First-principles data

K$_{2}$SnWF$_{12}$ (Cmmm, No. 65)
functional: PBE0@PBE
theoretical energy band gap: 5.44 eV

berlinite-type boron orthophosphate
functional: DFT (PBEsol)
remark: without LO-TO splitting
ω$_{max}$(Γ): 1260 cm^-1

Sn4Se3S (Pm-3m)
functional: DFT (PBE)
volume: 27.1 Å3/atom

TaRuIrCo (Pmmm), +0.8% uniaxial strain along [100]
functional: WC
theoretical energy band gap: 0.00 eV

Ca2FeH6 (Fm-3m), on the lattice of Ca2OsH6
functional: MACE-MPA-0 (machine-learned potential)
G$_{H}$: 30.97 GPa
VRH Young's modulus: 71.93 GPa
elastic constant C$_{11}$: 90.35 GPa
elastic constant C$_{12}$: 7.95 GPa
elastic constant C$_{44}$: 25.54 GPa
Voigt-Reuss-Hill Poisson ratio ν$_{VRH}$: 0.162

NaLaPd$_{10}$ (P6/mmm, No. 191)
functional: DFT (PBEsol)
formation enthalpy: -0.25 eV atom⁻¹

CaZrO$_{2}$I$_{2}$ (P4mm, No. 99)
functional: SevenNet-0+D3(BJ) (machine-learned potential)
lowest zone-center optical phonon frequency (negative if imaginary): 60.06 cm^-1

Ag$_{2}$Ga (P-62m, No. 189)
functional: DFT-LDA
DOS within ~0.2 eV of E$_{F}$: 0.266 states/eV per atom

TiRuNbN$_{3}$ (P3m1, No. 156)
functional: DFT (r2SCAN)
volume: 10.1 Å3/atom

Ga$_{4}$NPAs$_{2}$ (Fmm2, No. 42)
functional: GFN1-xTB (tight binding)
total-energy difference E − E(ordered I-4): 8.624 meV per atom

monoclinic GeBiSbTe₄ (C2/m), (010) in-plane biaxial strain of +0.5%
functional: DFT (PBEsol)
volume: 29.8 Å3/atom

alpha-chromium metal, P = 6 GPa
functional: DFT-LDA
volume: 10.7 Å3/atom
experiment: Cr (Im-3m) at ambient pressure: volume 11.99 Å³/atom (diffraction)

ordered Ba$_{0.5}$Sr$_{0.5}$Cd$_{2}$Si$_{2}$ (Cm, No. 8), +3% biaxial strain in (001), no Poisson relaxation
functional: PET-OMat-S (machine-learned potential)
elastic strain energy: 14.80 meV per atom
average in-plane normal stress (+ tensile, − compressive): 3.077 GPa

hafnium silicon selenide (P4/nmm, No. 129)
functional: r²SCAN+rVV10
remark: without LO-TO splitting
ω$_{max}$(Γ): 342 cm^-1

KLaRu2O6 (P4/mmm)
functional: DFT (r2SCAN)
remark: doubtful
largest local magnetic moment (spin contribution): 0.031 μ_B

ThCr2Si2-type BaRu$_{2}$As$_{2}$
functional: DFT (PBEsol)
remark: without LO-TO splitting
ω$_{max}$(Γ): 283 cm^-1

Pb$_{2}$GeSe$_{3}$ (P3m1, No. 156)
functional: MACE-MPA-0 (machine-learned potential)
formation enthalpy: -0.43 eV atom⁻¹

ordered Ba$_{0.5}$Sr$_{0.5}$TiO$_{3}$ (P4/mmm, No. 123), +0.5% [001] uniaxial strain
functional: rigid-ion Morse (force field)
volume: 12.5 Å3/atom

ZnSnPb2O4 (I4mm)
functional: DFT (PBE)
hole effective mass (harmonic mean over directions): 0.793 m0

ordered Sn$_{0.25}$Ge$_{0.75}$ (P-3m1, No. 164), +4.5% equibiaxial strain in (0001)
functional: DFT (PBE)
volume: 29.2 Å3/atom

Janus SnSSe (P3m1, No. 156), -1.5% equibiaxial strain in (0001)
functional: PBE+D3(BJ)
remark: without LO-TO splitting
ω$_{max}$(Γ): 317 cm^-1

W$_{2}$Co$_{2}$CuAl$_{3}$ (Pmmm, No. 47)
functional: PET-OMat-S (machine-learned potential)
remark: doubtful: it relaxed to a cell whose proportions differ from the given one's by over 8%
lowest zone-center optical phonon frequency (negative if imaginary): 75.49 cm^-1

ordered Al$_{0.25}$In$_{0.5}$Ga$_{0.25}$As (P-42m, No. 111), +0.8% [001] uniaxial strain
functional: DFT (r2SCAN)
mean ε$_{trans}$: -0.264 %

ordered Ga$_{0.5}$Al$_{0.5}$P (P-4m2, No. 115)
functional: DFT (PBE)
volume: 20.9 Å3/atom

ScAlO3 (R32), +2% biaxial strain in the (0001) plane
functional: DFT (PBE)
strain component in the direction normal to (0001): -1.481 %

CuPt-ordered In2PAs (R3m), +1% uniaxial strain along [0001]
functional: DFT-LDA
volume: 26.4 Å3/atom

PbSnS$_{2}$ (P2$_{1}$/c, No. 14)
functional: SevenNet-0 (machine-learned potential)
volume: 26.8 Å3/atom

HfNbAlC (P-6m2)
functional: SevenNet-l3i5 (machine-learned potential)
transverse elastic wave velocity in the polycrystal: 2.868 km s⁻¹
θ$_{D}$ from the mean sound velocity: 379.7 K

Ge3Si3N8 (Pm), -1% biaxial strain in the (100) plane
functional: DFT (PBEsol)
remark: doubtful
hole effective mass (harmonic mean over directions): 1.657 m0

CaCoNiAs2 (I-4m2), +2% biaxial strain in the (110) plane
functional: DFT-LDA
magnetization M: 0.11 μ_B/atom

InSn (P6$_{3}$/mmc, No. 194)
functional: revPBE
remark: doubtful: it includes the strain energy of another functional's geometry
energy difference ΔE with respect to the C2/m phase: 83.75 meV per atom

YHg (Pm-3m, No. 221)
functional: DFT (r2SCAN)
remark: without LO-TO splitting
ω$_{max}$(Γ): 98 cm^-1